Computed values

[MACE-MPA-0+D3(BJ) (machine-learned potential)] rhombohedral ScInO3 (R3c): E_form = -2.8 eV per atom
[DFT-PBEsol] hexagonal TaC (P6_3/mmc), NiAs-type before relaxation: E_form = -0.3 eV per atom [experimental value: TaC (cubic face-centered, Fm-3m): formation enthalpy = -34 kcal/mol]
[r2SCAN+rVV10] cubic Fe3S4 (Fd-3m) (remark: doubtful: it includes the strain energy of another functional's geometry): E_form = -0.5 eV per atom
[DFT-PBEsol] CrTiNbN3 (P-3m1): E_form = -1.2 eV per atom
[DFT-PBE] orthorhombic ordered Mg0.75Hg0.25F2 (Pmmm): E_form = -2.9 eV per atom
[MACE-MPA-0 (machine-learned potential)] hexagonal MnMoCS (P-6m2): E_form = -0.2 eV per atom
[DFT-PBEsol] AgNiSn (I4/mmm): E_form = 0.0 eV per atom
[DFT-PBEsol] hexagonal YGaO3 (P6_3cm): E_form = -2.8 eV per atom
[MS2] tetragonal ordered Hf0.5Ti0.5O2 (P4/mmm) (remark: doubtful: it includes the strain energy of another functional's geometry): E_form = -3.3 eV per atom [experimental value: HfTiO4 (orthorhombic alpha-PbO2 type, disordered, Pbcn): formation enthalpy = -2034 kJ/mol (powder, 298 K, oxide-melt solution calorimetry with tabulated oxide enthalpies)]
[DFT-PBEsol] monoclinic PtAu3Sn4 (P2/m): E_form = -0.3 eV per atom
[DFT-PBE] trigonal ZrSi5C6 (P31m): E_form = -0.2 eV per atom
[AM05] orthorhombic PbGe7 (Pmm2): E_form = 0.1 eV per atom
[DFT-PBE] rhombohedral Ca3Ni2Al7 (R-3m): E_form = -0.4 eV per atom
[PET-OMat-S (machine-learned potential)] cubic ordered AlP0.25As0.75 (P-43m): E_form = -0.5 eV per atom
[optB86b-vdW] hexagonal Mn2Sb (P-62m) (remark: doubtful: it includes the strain energy of another functional's geometry): E_form = 0.2 eV per atom [experimental value: Mn2Sb (P4/nmm): formation enthalpy = -27.6 kJ/mol (powder, 298 K, high-temperature direct synthesis calorimetry)]
[SCAN] cubic RbSrLaTeO6 (F-43m) (remark: doubtful: it includes the strain energy of another functional's geometry): E_form = -2.5 eV per atom
[SevenNet-l3i5 (machine-learned potential)] orthorhombic Na2GeO3 (Cmc2_1): E_form = -1.8 eV per atom
[r2SCAN+rVV10] tetragonal Si2CO2 (I-4m2): E_form = -1.8 eV per atom
[DFT-r2SCAN] rhombohedral CrZrCN (R3m) (remark: not the ground state; doubtful: it includes the strain energy of another functional's geometry): E_form = -0.9 eV per atom
[DFT-PBEsol] tetragonal Y2RhZn (P4/mmm): E_form = -0.6 eV per atom
[PBE+D3] tetragonal MgSnO2 (P4mm): E_form = -1.9 eV per atom
[PET-MAD-S 1.6 (machine-learned potential)] tetragonal Rb2AgBiCl6 (P4/mmm): E_form = -1.5 eV per atom
[TPSS] tetragonal TlGaBi2 (P-4m2) (remark: doubtful: it includes the strain energy of another functional's geometry): E_form = 0.0 eV per atom
[DFT (LDA)] Co3Al4 (C2/m) (remark: doubtful: it includes the strain energy of another functional's geometry): E_form = -0.5 eV per atom